According to RPBE+D3, the (0001) surface plane of hexagonal Li3Sb in P63/mmc (thickness t = 4.2 Å) has a valence band maximum below the vacuum level of 2.85 eV. In experiments on Li3Sb (α, Na3As type, P63/mmc), the ionisation energy is 3.9 eV (photoemissive threshold). At the SCAN level, the (11-20) surface plane of wurtzite InSb in P63mc (thickness t = 9.2 Å) shows a valence band maximum below the vacuum level of 4.90 eV. Measurements on InSb (F-43m) find an ionisation energy of 4.77 eV (photothreshold). According to revPBE, the (11-20) surface plane of ordered Sc0.5Al0.5N in P3m1 (thickness t = 5.0 Å) has a valence band maximum below the vacuum level of 3.93 eV. According to HSE06@PBE, the (010) surface plane of ordered Mg0.75Zn0.25O in C2/m (thickness t = 4.5 Å) has a valence band maximum below the vacuum level of 5.63 eV. According to HSE03, the (110) surface plane of cubic BN (thickness t = 6.4 Å) has a valence band maximum below the vacuum level of 7.33 eV. At the PBEsol level, the (11-20) surface plane of In3AsSb2 in P3m1 (thickness t = 4.5 Å) shows a valence band maximum below the vacuum level of 4.91 eV. At the BLYP level, the (11-20) surface plane of YAlN2 in R-3m (thickness t = 9.6 Å) shows a valence band maximum below the vacuum level of 3.07 eV. According to LAK, the (100) surface of YTeF in P4/nmm (12.2 Å film) has a valence band maximum below the vacuum level of 4.81 eV. At the PBE+U level, the (100) surface of Sr2HfTiO6 in I4/m (11.2 Å film) shows a valence band maximum below the vacuum level of 5.97 eV. According to HSE06@PBE, the (010) surface plane of ordered Mg0.5Zn0.5O in Cm (thickness t = 6.6 Å) has a valence band maximum below the vacuum level of 7.20 eV. According to PBEsol, the (100) surface of Hg5STe4 in Imm2 (6.8 Å film) has a valence band maximum below the vacuum level of 5.01 eV. According to PBE, the (100) surface plane of ordered Ge0.5Si0.5O2 in P-421m (thickness t = 8.7 Å) has a valence band maximum below the vacuum level of 8.35 eV. At the PBE+D3(BJ) level, a sheet of AgSbBr4 in P2/m (1 layer) shows a valence band maximum below the vacuum level of 5.99 eV. At the PBE0@PBE level, a two-dimensional structure of SnPS3 in R-3 (2 layers thick) shows a valence band maximum below the vacuum level of 6.41 eV. At the PBE level, a two-dimensional structure of ordered Al0.5Ga0.5Te0.5Se0.25S0.25 (remark: doubtful) shows a valence band maximum below the vacuum level of 5.71 eV. According to PBE+D3, the (11-20) surface plane of GaBAsSb in R3m (thickness t = 7.7 Å) has a valence band maximum below the vacuum level of 4.82 eV. At the PBE level, the (001) surface plane of rock-salt YN (thickness t = 12.3 Å) shows a valence band maximum below the vacuum level of 3.22 eV. According to r²SCAN, the (11-20) surface plane of In4NPAs2 in R3m (thickness t = 10.2 Å) has a valence band maximum below the vacuum level of 5.18 eV. At the PBE level, the (100) surface plane of YAgTe2 in P-421m (thickness t = 13.8 Å) shows a valence band maximum below the vacuum level of 5.33 eV. At the MS2 level, the (11-20) surface plane of NaScSTe in R3m (thickness t = 6.0 Å) shows a valence band maximum below the vacuum level of 4.78 eV. According to LDA, a two-dimensional structure of ordered GeS0.5Se0.5 in P21/m (4 layers thick) has a valence band maximum below the vacuum level of 4.94 eV. Measurements on GeS0.5Se0.5 (alloy, Pnma) find an ionisation energy of 5.6 eV (XPS). At the RPBE level, the (100) surface of Cd2SeS in Pmn21 (8.6 Å film) shows a valence band maximum below the vacuum level of 5.76 eV. At the rSCAN level, the (010) surface plane of PbCl2-type BaCl2 (thickness t = 7.0 Å) shows a valence band maximum below the vacuum level of 7.43 eV. According to r2SCAN+D3(BJ), the (010) surface of BaSe2 in C2/c (12.0 Å film) has a valence band maximum below the vacuum level of 4.14 eV.